Within r2SCAN+rVV10, a (010) slab of GeSi2C2Sn (Cm) (6.9 Å thin film) is found to have a valence band maximum below the vacuum level of 4.94 eV.

A (010) thin film of FeCo (slab thickness ca. 10 Å, Miller indices {110} in the underlying cubic lattice, Ru substitution at the outermost Fe positions) was studied in GGA-PBEsol, where its D(E) averaged from about 0.2 eV below to about 0.2 eV above EF equals 1.245 states/eV per atom, its spin polarization around the Fermi energy equals -36.25 % and its maximum local spin moment equals 2.566 Bohr magnetons.

Substitutional yttrium on the zinc site (Y_Zn) in B3 zinc oxide (1 out of 16) was studied in GGA-PBEsol, where its energy of substitution equals -3.58 eV.

Experiment gives TiO2 (rutile, P42/mnm) an electron affinity of 3.9 eV (approximate). A (110) slab of rutile titanium dioxide (P42/mnm) (9.6 Å thin film) was studied in HSE, where its electron affinity equals 5.52 eV.

A (11-20) slab of InBP2 (R3m) (5.4 Å thin film) was studied in GGA-PBEsol, where its electron affinity equals 4.10 eV.

Measurements on Ge2SSe (alloy, Pnma) find an ionisation energy of 5.6 eV (XPS). Within rev-vdW-DF2, a free-standing 2D crystal of Ge2SSe (P21/m) (1L) is found to have a valence band maximum below the vacuum level of 4.80 eV.

Experiment gives C (Fd-3m) a volume of 5.67 Å³/atom (323 K, diffraction). Within LDA, C (carbon) (Fd-3m) is found to have a volume per atom of 5.5 Å3/atom.

Within PBE+D3(BJ), SnZnTe2 (R3m) is found to have an a of 4.260 Å, a unit-cell parameter c of 24.44 Å, a calculated density of 5.698 g/cc, an average nearest-neighbour interatomic distance of 2.706 Å and a mean spacing of neighbouring layers of 8.146 Å.

A (11-20) slab of hexagonal nickel(II) sulfide (5.1 Å thin film) was studied in GGA-PBE, where its surface formation energy equals 0.62 J/m2.

Within optB88-vdW, a (0001) thin film of Ru (ruthenium) (~11 Å thick, outermost Ru replaced by Ir) is found to have a D(E) averaged from about 0.2 eV below to about 0.2 eV above EF of 1.095 states/eV per atom.

A neutral vacant arsenic site (Va_As) (site 2 of 2) in Ga5P3As2 (Cm) (supercell size: 30 atoms, reference: pure elements) was studied in rSCAN (remark: doubtful: it includes the strain energy of another functional's geometry), where its formation enthalpy equals 3.26 eV.

Within LDA, a free-standing 2D crystal of MoSeTe (R3m) (1L) (remark: doubtful) is found to have a valence band maximum below the vacuum level of 5.00 eV.

Zn substituting for Pt in L11 PtCu (R-3m) (1 in 16) was studied in GGA-PBEsol, where its energy of substitution equals -0.19 eV.

Within GGA-PBE, a (0001) slab of 4H-germanium (P63/mmc) (H-capped slab of thickness 6.7 Å) is found to have a surface energy γ relative to the bulk crystal and gas-phase H2 of 0.271 J/m2.

Within PW91, a (100) slab of IrTiSi2 (Pmn21) (7.9 Å thin film) is found to have a vacuum work function of 4.55 eV.

SnMg2GeO6 (R3) was studied in GGA-PBEsol, where its highest zone-center phonon frequency of the computed cell equals 692.8 cm-1.

A (11-20) slab of CSi3 (R3m) (3.4 Å thin film) was studied in GGA-PBEsol, where its electron affinity equals 4.37 eV.

MoWSi4 (P2) was studied in r²SCAN, where its theoretical HOMO-LUMO gap equals 0.035 eV.

Sn3Si5C4 (Pm) was studied in r²SCAN, where its volume per atom equals 16.1 Å3/atom.

A (11-20) slab of SnIn3Au2 (R3m) (9.3 Å thin film) was studied in GGA-PBEsol, where its vacuum work function equals 4.36 eV.

Within GGA-PBE, a (001) slab of Ni (nickel) (3.5 Å thin film) is found to have a D(E) averaged from about 0.2 eV below to about 0.2 eV above EF of 1.678 states/eV per atom, a spin polarization around the Fermi energy of -78.74 % and a maximum local spin moment of 0.768 Bohr magnetons.

Within r²SCAN, a (010) thin film of AlBN2 (slab thickness of about 10 Å, surface indexed in the ordered cell) is found to have an electron affinity of 2.94 eV.

Experiment gives CsCl (Pm-3m) a static permittivity of 7.2 (infrared reflectivity oscillator fit). alpha-cesium chloride (Pm-3m) was studied in GGA-PBEsol, where its total (electronic + ionic) dielectric constant equals 8.3.

The (0001) surface of ilmenite-type MgSnO3 (R-3) (19.0 Å film) was studied in BLYP+D3(BJ), where its electron affinity equals 3.13 eV.

Within r²SCAN, the (0001) surface of corundum-type In2O3 (R-3c) (7.3 Å film) is found to have an average nearest-neighbour interatomic distance of 2.067 Å, a z_max − z_min of the slab's atomic positions of 4.949 Å and a separation of the closest pair of atoms of 1.990 Å.

As measured, bulk CuInTe2 (I-42d) has a band gap of 0.95 eV. A (010) slab of CuInTe2 (copper indium telluride) (C2/m) (4.1 Å thin film) was studied in GGA-PBE, where its theoretical smallest valence-to-conduction band gap at the same k-point equals 1.720 eV.

A sheet of AgP2BiSe6 (R-3) (2 layers) was studied in LDA, where its valence band maximum below the vacuum level equals 5.67 eV.

Within GGA-PBE, Cu3TaSeS3 (R3m) is found to have an average electronic part of the relative permittivity of 6.200 and an orientationally averaged refractive index in the long-wavelength limit of 2.490.

A neutral vacant aluminum site (Va_Al) in a sheet of Al2BN3 (cell size N_atoms = 24) was studied in GGA-PBEsol, where its valence band maximum below the vacuum level equals 5.28 eV.

Within MACE-MPA-0 (machine-learned potential), CdHg3Te4 (P-43m) is found to have a highest zone-center phonon frequency of the computed cell of 125.0 cm-1 and a formation energy referenced to the F-43m phases of CdTe and HgTe of 1.410 meV/atom.

Substitutional nitrogen on the carbon site (N_C) (next to 3 Hf and 3 Ta) in Ta2HfC3 (P-3m1) (1 out of 12) was studied in GGA-PBEsol, where its D(E) averaged from about 0.4 eV below to about 0.4 eV above EF equals 0.285 states/eV per atom.

Within PBEsol+D3(BJ), a (11-20) slab of Al2CS (R3m) (10.4 Å thin film) (remark: doubtful: it includes the strain energy of another functional's geometry) is found to have a surface formation energy of 1.57 J/m2.